Computed values

| Formula | Space group | Theory | Remark | Result | measured |
|---|---|---|---|---|---|
| tetragonal PrNiRhAs$_{2}$ | #129 | r²SCAN | 4f moments left out; the magnetic order is undecided | largest atomic moment 0.17 μB; magnetisation 0.00 T; size of the spin polarisation at Fermi level 0.00 %; lead of parallel spins over the best other order -3 meV per magnetic atom | - |
| cubic PaCo$_{2}$Sn | #225 | r²SCAN | - | largest atomic moment 1.50 μB; magnetisation 0.47 T; size of the spin polarisation at Fermi level 9 %; lead of parallel spins over the best other order 159 meV per magnetic atom | - |
| triclinic GdY$_{2}$Sc$_{3}$O$_{6}$(O$_{2}$)$_{3}$ | #1 | r²SCAN | the magnetic order is undecided | largest atomic moment 6.84 μB; magnetisation 0.38 T; lead of parallel spins over the best other order 0.0 meV per magnetic atom | - |
| orthorhombic Ni$_{8}$RhGa | #65 | r²SCAN | - | largest atomic moment 0.88 μB; magnetisation 0.60 T; size of the spin polarisation at Fermi level 64 %; lead of parallel spins over the best other order 17 meV per magnetic atom | - |
| Fe3CoB8 | Pm | r²SCAN | - | largest atomic moment 0.61 μB; magnetisation 0.14 T; size of the spin polarisation at Fermi level 93 %; lead of parallel spins over the best other order 13 meV per magnetic atom | - |
| LiMnTa2O6 | R3 | r²SCAN | - | largest atomic moment 4.02 μB; magnetisation 0.42 T; size of the spin polarisation at Fermi level 89 %; lead of parallel spins over the best other order 20 meV per magnetic atom | - |
| rhombohedral NiSnF$_{6}$ | #148 | r²SCAN | - | largest atomic moment 1.73 μB; magnetisation 0.00 T; lead of parallel spins over the best other order -2 meV per magnetic atom | - |
| Li2FeCrO4 | C2/m | HSE06 | the magnetic order is undecided | largest atomic moment 4.01 μB; magnetisation 0.33 T; lead of parallel spins over the best other order -40 meV per magnetic atom | - |
| GdB2 | P6/mmm | r²SCAN | - | largest atomic moment 7.09 μB; magnetisation 2.31 T; size of the spin polarisation at Fermi level 37 %; lead of parallel spins over the best other order 17 meV per magnetic atom | - |
| orthorhombic AlCrTa$_{2}$O$_{8}$ | #35 | PBE0 | - | largest atomic moment 2.45 μB; magnetisation 0.00 T; lead of parallel spins over the best other order -1 meV per magnetic atom | - |
| tetragonal Sr$_{3}$CrO$_{5}$ | #130 | r2SCAN+U | - | largest atomic moment 1.50 μB; magnetisation 0.00 T; lead of parallel spins over the best other order -1 meV per magnetic atom | - |
| orthorhombic NaPb$_{14}$GdS$_{16}$ | #42 | r2SCAN+rVV10 | the magnetic order is undecided | largest atomic moment 6.98 μB; magnetisation 0.10 T; lead of parallel spins over the best other order -2 meV per magnetic atom | - |
| trigonal LiGe$_{10}$MoTe$_{8}$Se$_{4}$ | #156 | r2SCAN+rVV10 | the magnetic order is undecided | largest atomic moment 2.21 μB; magnetisation 0.06 T; lead of parallel spins over the best other order 0.0 meV per magnetic atom | - |
| orthorhombic LuCoGa | #62 | r²SCAN | - | largest atomic moment 1.34 μB; magnetisation 0.00 T; size of the spin polarisation at Fermi level 0.00 %; lead of parallel spins over the best other order -78 meV per magnetic atom | - |
| orthorhombic CoMnO$_{4}$ | #25 | r2SCAN+U+rVV10 | - | largest atomic moment 2.39 μB; magnetisation 0.20 T; lead of parallel spins over the best other order -24 meV per magnetic atom | - |
| orthorhombic VNiPt | #40 | r²SCAN | - | largest atomic moment 0.74 μB; magnetisation 0.00 T; size of the spin polarisation at Fermi level 0.00 %; lead of parallel spins over the best other order -14 meV per magnetic atom | - |
| LiRh2O4 | Pmn21 | r²SCAN | the magnetic order is undecided | largest atomic moment 0.26 μB; magnetisation 0.14 T; size of the spin polarisation at Fermi level 52 %; lead of parallel spins over the best other order 3 meV per magnetic atom | - |
| monoclinic Sc$_{3}$MgCo$_{4}$Si$_{4}$ | #6 | r²SCAN | - | largest atomic moment 0.81 μB; magnetisation 0.00 T; size of the spin polarisation at Fermi level 0.00 %; lead of parallel spins over the best other order -27 meV per magnetic atom | - |
| orthorhombic RbFe$_{12}$Co$_{14}$Ga$_{4}$ | #63 | r²SCAN | the magnetic order is undecided | largest atomic moment 3.08 μB; magnetisation 1.63 T; size of the spin polarisation at Fermi level 20 %; lead of parallel spins over the best other order 0.0 meV per magnetic atom | - |
| MnScVO4 | P4122 | r²SCAN | the magnetic order is undecided | largest atomic moment 3.96 μB; magnetisation 0.44 T; lead of parallel spins over the best other order -38 meV per magnetic atom | - |
| YUO4 | I41/amd | r²SCAN | - | largest atomic moment 0.95 μB; magnetisation 0.15 T; lead of parallel spins over the best other order 4 meV per magnetic atom | - |
| tetragonal MgNiO$_{2}$ | #139 | HSE06 | - | largest atomic moment 1.70 μB; magnetisation 0.00 T; lead of parallel spins over the best other order -81 meV per magnetic atom | - |
| Ti3S4 | C2/m | r²SCAN | the magnetic order is undecided | largest atomic moment 0.71 μB; magnetisation 0.12 T; size of the spin polarisation at Fermi level 34 %; lead of parallel spins over the best other order 1 meV per magnetic atom | - |
| orthorhombic Th$_{2}$CuAl | #38 | r²SCAN | the magnetic order is undecided | largest atomic moment 0.12 μB; magnetisation 0.07 T; size of the spin polarisation at Fermi level 17 %; lead of parallel spins over the best other order 0.0 meV per magnetic atom | - |
| ScHfCuAl3 | R-3m | r²SCAN | the magnetic order is undecided | largest atomic moment 0.28 μB; magnetisation 0.10 T; size of the spin polarisation at Fermi level 18 %; lead of parallel spins over the best other order 1 meV per magnetic atom | - |
| tetragonal TaNi$_{2}$Os | #123 | r²SCAN | the magnetic order is undecided | largest atomic moment 0.21 μB; magnetisation 0.10 T; size of the spin polarisation at Fermi level 43 %; lead of parallel spins over the best other order 2.8 meV per magnetic atom | - |
| orthorhombic Fe$_{3}$V$_{2}$O$_{8}$(AsO$_{4}$) | #63 | r2SCAN+U | - | largest atomic moment 3.99 μB; magnetisation 0.00 T; lead of parallel spins over the best other order -24 meV per magnetic atom | - |
| tetragonal Ca$_{2}$MnAsN | #123 | r²SCAN | - | largest atomic moment 3.56 μB; magnetisation 0.00 T; lead of parallel spins over the best other order -256 meV per magnetic atom | - |
| NaCeGe2N4 | I-4 | r²SCAN | the magnetic order is undecided | largest atomic moment 0.95 μB; magnetisation 0.11 T; lead of parallel spins over the best other order 0.0 meV per magnetic atom | - |
| NaFe12As6 | P-31m | r²SCAN | - | largest atomic moment 2.67 μB; magnetisation 1.25 T; size of the spin polarisation at Fermi level 15 %; lead of parallel spins over the best other order 28 meV per magnetic atom | - |
| tetragonal TiAu | #123 | r²SCAN | - | largest atomic moment 0.80 μB; magnetisation 0.00 T; size of the spin polarisation at Fermi level 0.00 %; lead of parallel spins over the best other order -7.9 meV per magnetic atom | TiAu (Pmma): ordered moment = 0.15 μB (for Ti, at 2 K, by neutron diffraction, on a polycrystal) |
| Ti3Sb | Cmme | r²SCAN | - | largest atomic moment 1.05 μB; magnetisation 0.00 T; size of the spin polarisation at Fermi level 0.00 %; lead of parallel spins over the best other order -20.9 meV per magnetic atom | - |